With PET-MAD-S 1.6 (machine-learned potential), we obtain for AlCu₂Ag (P-3m1, trigonal) a GH of 48.08 GPa, a Hill-averaged Young's modulus of 126.3 GPa, a C11 of 178.2 GPa, a C12 of 94.18 GPa, a C13 of 63.60 GPa and a C33 of 219.1 GPa.
With LDA, we obtain for Sc₃LaAs₄ (Pm-3m, cubic) a GH of 51.79 GPa, a Hill-averaged Young's modulus of 129.6 GPa, a frequency of the highest optical mode at Γ in the computed cell of 259.1 cm⁻¹, a Poisson's ratio (Voigt–Reuss–Hill average) of 0.251, a longitudinal wave velocity of the polycrystalline aggregate of 5.329 km/s and a vt (polycrystal) of 3.073 km/s.
Calculations on A15 AuZr₃ with PET-OMAD-S (machine-learned potential) yield a GH of 60.49 GPa, a Hill-averaged Young's modulus of 155.0 GPa, a C11 of 221.4 GPa, a C12 of 66.68 GPa, a C44 of 51.26 GPa and a Poisson's ratio (Voigt–Reuss–Hill average) of 0.281.
Calculations on magnesium antimonide (P-3m1, trigonal) (at 1 GPa) with PBEsol yield a GH of 20.34 GPa, a Hill-averaged Young's modulus of 53.70 GPa, a C11 of 81.82 GPa, a C12 of 43.83 GPa, a C13 of 27.14 GPa and a C33 of 87.83 GPa. When Mg3Sb2 (P-3m1) at ambient pressure is measured, the shear modulus is 15.7 GPa (resonant ultrasound spectroscopy) and the Young's modulus is 41 GPa (approximate value).
With GFN1-xTB (tight binding), we obtain for V3HfCN3 (P4mm) a GH of 106.4 GPa, a Hill-averaged Young's modulus of 274.3 GPa, a C11 of 407.8 GPa, a C12 of 147.6 GPa, a C13 of 115.3 GPa and a C33 of 386.8 GPa.
Calculations on B3 beryllium sulfide with PBEsol yield a GH of 66.28 GPa, a Hill-averaged Young's modulus of 162.1 GPa, a C11 of 160.7 GPa, a C12 of 66.07 GPa and a C44 of 83.05 GPa.
With PET-OMAD-S (machine-learned potential), we obtain for Sr₃BaN₂Br₂ (Pm, monoclinic) a GH of 25.66 GPa, a Hill-averaged Young's modulus of 64.48 GPa, a frequency of the highest optical mode at Γ in the computed cell of 380.7 cm⁻¹, an energy of mixing ΔE_mix (reference states: Sr₂NBr and Ba₂NBr, both in space group R-3m) of 11.36 meV atom⁻¹, a Poisson's ratio (Voigt–Reuss–Hill average) of 0.257 and a longitudinal wave velocity of the polycrystalline aggregate of 4.002 km/s.
With PBEsol, we obtain for fcc silver (remark: doubtful) a GH of 35.59 GPa, a Hill-averaged Young's modulus of 97.10 GPa, a C11 of 144.6 GPa, a Poisson's ratio (Voigt–Reuss–Hill average) of 0.364, a longitudinal wave velocity of the polycrystalline aggregate of 3.933 km/s and a vt (polycrystal) of 1.817 km/s. As measured, it has a shear modulus of 30.3 GPa (293 K, isotropic aggregate), a Young's modulus of 80 GPa (fcc, 293 K), a C11 of 124 GPa (fcc, 298 K), a Poisson's ratio of 0.367 (isotropic), a longitudinal speed of sound of 3.686 km/s (298 K) and a transverse speed of sound of 1.6 km/s (isotropic).
With PBEsol, we obtain for tetragonal lithium metaborate (+1.5% biaxial strain in the (001) plane) a GH of 112.3 GPa, a Hill-averaged Young's modulus of 271.0 GPa, a C11 of 321.8 GPa, a C12 of 26.34 GPa and a C13 of 118.9 GPa.
With PET-OMAD-S (machine-learned potential), we obtain for HfPd2Li (Fm-3m) a GH of 17.75 GPa, a Hill-averaged Young's modulus of 50.86 GPa, a C11 of 133.1 GPa, a C12 of 122.6 GPa, a C44 of 37.56 GPa and a Poisson's ratio (Voigt–Reuss–Hill average) of 0.433.
Calculations on Ca4SeS3 (Pm-3m) with PET-OMAD-S (machine-learned potential) yield a GH of 38.53 GPa, a Hill-averaged Young's modulus of 94.49 GPa, a frequency of the highest optical mode at Γ in the computed cell of 234.9 cm⁻¹, an energy of mixing ΔE_mix (reference states: CaS and CaSe, both in space group Fm-3m) of 11.89 meV atom⁻¹, a Poisson's ratio (Voigt–Reuss–Hill average) of 0.226 and a longitudinal wave velocity of the polycrystalline aggregate of 6.005 km/s.
Calculations on cubic perovskite rubidium magnesium fluoride with PET-OMAD-S (machine-learned potential) yield a GH of 44.36 GPa, a Hill-averaged Young's modulus of 110.3 GPa, a C11 of 124.8 GPa, a C12 of 45.17 GPa, a C44 of 47.68 GPa and a frequency of the highest optical mode at Γ in the computed cell of 457.4 cm⁻¹.
Calculations on zincblende mercury telluride with PBEsol yield a GH of 13.77 GPa, a Hill-averaged Young's modulus of 37.28 GPa, a C11 of 52.74 GPa, a C12 of 37.44 GPa, a C44 of 20.39 GPa and a frequency of the highest optical mode at Γ in the computed cell of 133.8 cm⁻¹. In experiments on it, the shear modulus is 14.7 GPa, the Young's modulus is 39.4 GPa (290 K, Hill average from single-crystal stiffnesses), the C11 is 54.8 GPa (zincblende, 290 K), the C12 is 36.6 GPa (cubic) and the C44 is 20.4 GPa (single crystal, 290 K).
With EAM (force field), we obtain for L12 Pt₃Pd a GH of 64.08 GPa, a Hill-averaged Young's modulus of 178.8 GPa, a frequency of the highest optical mode at Γ in the computed cell of 182.5 cm⁻¹, an alloy formation energy referenced to the Fm-3m phases of palladium and platinum of 2.102 meV atom⁻¹, a Poisson's ratio (Voigt–Reuss–Hill average) of 0.395 and a longitudinal wave velocity of the polycrystalline aggregate of 4.378 km/s.
Calculations on CdCSe₃ (R-3c, rhombohedral) with SevenNet-l3i5 (machine-learned potential) (remark: doubtful: it relaxed to a cell whose proportions differ from the given one's by over 8%) yield a GH of 4.87 GPa, a Hill-averaged Young's modulus of 13.91 GPa, a C11 of 49.35 GPa, a C12 of 36.65 GPa, a C13 of 27.27 GPa and a C33 of 32.08 GPa.
With PET-OMAD-S (machine-learned potential), we obtain for PdRu (P4/mmm, tetragonal) a GH of 127.7 GPa, a Hill-averaged Young's modulus of 329.5 GPa, a frequency of the highest optical mode at Γ in the computed cell of 232.7 cm⁻¹, a Poisson's ratio (Voigt–Reuss–Hill average) of 0.290, a longitudinal wave velocity of the polycrystalline aggregate of 5.905 km/s and a vt (polycrystal) of 3.209 km/s.
With MACE-MPA-0 (machine-learned potential), we obtain for Mo₃TaN₄ (P-6m2, hexagonal) a GH of 181.2 GPa, a Hill-averaged Young's modulus of 471.0 GPa, a C11 of 615.5 GPa, a C12 of 257.4 GPa, a C13 of 254.1 GPa and a C33 of 780.5 GPa.
With PET-OMAD-S (machine-learned potential), we obtain for half-Heusler LuPdSb (F-43m) a GH of 40.64 GPa, a Hill-averaged Young's modulus of 106.0 GPa, a C11 of 146.5 GPa, a C12 of 62.15 GPa, a C44 of 39.64 GPa and a Poisson's ratio (Voigt–Reuss–Hill average) of 0.304.
With PET-OMAD-S (machine-learned potential), we obtain for Mo₂WTa (Cmm2, orthorhombic) a GH of 87.82 GPa, a Hill-averaged Young's modulus of 235.6 GPa, a Poisson's ratio (Voigt–Reuss–Hill average) of 0.341, a longitudinal wave velocity of the polycrystalline aggregate of 5.014 km/s, a vt (polycrystal) of 2.461 km/s and a ΘD (elastic) of 327.0 K.
With PET-OMAD-S (machine-learned potential), we obtain for γ-CuI (F-43m) a GH of 15.19 GPa, a Hill-averaged Young's modulus of 41.28 GPa, a C11 of 59.94 GPa, a C12 of 43.13 GPa, a C44 of 22.56 GPa and a frequency of the highest optical mode at Γ in the computed cell of 154.7 cm⁻¹. Experimentally, CuI (F-43m) has a C11 of 45.1 GPa (sphalerite), a C12 of 30.7 GPa (sphalerite) and a C44 of 18.2 GPa (sphalerite).
With PBEsol, we obtain for cubic SrF2 (Fm-3m) a GH of 34.45 GPa, a Hill-averaged Young's modulus of 89.41 GPa, a C11 of 125.5 GPa, a C12 of 47.76 GPa, a C44 of 31.78 GPa and a Poisson's ratio (Voigt–Reuss–Hill average) of 0.298. As measured, it has a shear modulus of 35 GPa (298 K, ultrasonic pulse superposition), a Young's modulus of 89.8 GPa (260 K, Hill average of single-crystal elastic constants), a C11 of 124 GPa (cubic, single crystal, 298 K), a C12 of 43.05 GPa (fluorite, single crystal, 300 K, ultrasonic), a C44 of 31.87 GPa (single crystal, 300 K) and a Poisson's ratio of 0.29.
With PBEsol, we obtain for PbSn₃O₈ (Immm, orthorhombic) a GH of 74.35 GPa, a Hill-averaged Young's modulus of 195.3 GPa, a frequency of the highest optical mode at Γ in the computed cell of 705.4 cm⁻¹, a Poisson's ratio (Voigt–Reuss–Hill average) of 0.314, a longitudinal wave velocity of the polycrystalline aggregate of 6.025 km/s and a vt (polycrystal) of 3.139 km/s.
With PET-OMAD-S (machine-learned potential), we obtain for AlB₂N₃ (Cmc2₁, orthorhombic) a GH of 201.1 GPa, a Hill-averaged Young's modulus of 490.0 GPa, a frequency of the highest optical mode at Γ in the computed cell of 997.3 cm⁻¹, an energy of mixing ΔE_mix (reference states: AlN and BN, both in space group P63mc) of 152.1 meV atom⁻¹, a Poisson's ratio (Voigt–Reuss–Hill average) of 0.218 and a theoretical Vickers hardness (Hv, empirical model) of 30.37 GPa.
Calculations on GaAuLa (P6₃/mmc, hexagonal) with PET-OMat-S (machine-learned potential) yield a GH of 24.35 GPa, a Hill-averaged Young's modulus of 65.07 GPa, a Poisson's ratio (Voigt–Reuss–Hill average) of 0.336, a longitudinal wave velocity of the polycrystalline aggregate of 3.242 km/s, a vt (polycrystal) of 1.612 km/s and a ΘD (elastic) of 186.8 K.
With PET-OMAD-S (machine-learned potential), we obtain for silicon carbide (P-6m2, hexagonal) a GH of 137.7 GPa, a Hill-averaged Young's modulus of 333.3 GPa, a C11 of 438.6 GPa, a C12 of 105.3 GPa, a C13 of 24.31 GPa and a C33 of 542.1 GPa. In experiments on SiC (α, P63mc), the shear modulus is 200 GPa and the Young's modulus is 390 GPa (ceramic, sintered).
Calculations on antifluorite potassium selenide with vdW-DF-C09 yield a GH of 8.21 GPa, a Hill-averaged Young's modulus of 21.52 GPa, a C11 of 32.07 GPa, a C12 of 12.41 GPa and a C44 of 7.27 GPa.
With PET-MAD-S 1.6 (machine-learned potential), we obtain for B₂NP (P-4m2, tetragonal) a GH of 186.1 GPa, a Hill-averaged Young's modulus of 439.0 GPa, a C11 of 444.4 GPa, a C12 of 63.91 GPa, a C13 of 141.2 GPa and a C33 of 490.4 GPa.
With PBEsol, we obtain for zinc-blende ZnS (F-43m) (-1.2% biaxial strain in the (001) plane) a GH of 34.36 GPa, a Hill-averaged Young's modulus of 90.61 GPa, a strain energy per atom of 2.076 meV atom⁻¹, a Poisson's ratio (Voigt–Reuss–Hill average) of 0.319 and a longitudinal wave velocity of the polycrystalline aggregate of 5.501 km/s. Experiment gives unstrained ZnS (F-43m) a Young's modulus of 74.5 GPa (Cleartran). Experiment gives unstrained ZnS (sphalerite, F-43m) a shear modulus of 32.3 GPa, a Poisson's ratio of 0.31 and a longitudinal speed of sound of 5.38 km/s (isotropic polycrystalline average).
With EAM (force field), we obtain for Cu₂PtNi (I4/mmm, tetragonal) a GH of 59.06 GPa, a Hill-averaged Young's modulus of 159.8 GPa, a C11 of 223.6 GPa, a C12 of 168.7 GPa, a C13 of 155.8 GPa and a C33 of 218.7 GPa.
Calculations on rock-salt NaF (Fm-3m) with PET-OMAD-S (machine-learned potential) yield a GH of 31.29 GPa, a Hill-averaged Young's modulus of 76.53 GPa, a C11 of 97.92 GPa, a C12 of 20.10 GPa, a C44 of 27.04 GPa and a frequency of the highest optical mode at Γ in the computed cell of 275.3 cm⁻¹. When it is measured, the shear modulus is 31.16 GPa (NaCl structure, polycrystal, 298 K, Voigt-Reuss-Hill average of single-crystal constants, from single-crystal elastic constants), the Young's modulus is 79.01 GPa (single crystal), the C11 is 97 GPa (cubic, single crystal, 298 K), the C12 is 24.4 GPa (single crystal, 298 K) and the C44 is 28.1 GPa (295 K).
Calculations on ordered Mg₀.₅Zn₀.₅Se (R-3m, rhombohedral) with PBEsol yield a GH of 34.35 GPa, a Hill-averaged Young's modulus of 89.03 GPa, a C11 of 123.3 GPa, a C12 of 52.22 GPa and a C13 of 42.80 GPa.
With PET-OMAD-S (machine-learned potential), we obtain for L10 ZnPt (at 5 GPa) a GH of 74.83 GPa, a Hill-averaged Young's modulus of 200.9 GPa, a C11 of 338.7 GPa, a C12 of 131.7 GPa, a C13 of 180.0 GPa and a C33 of 256.2 GPa.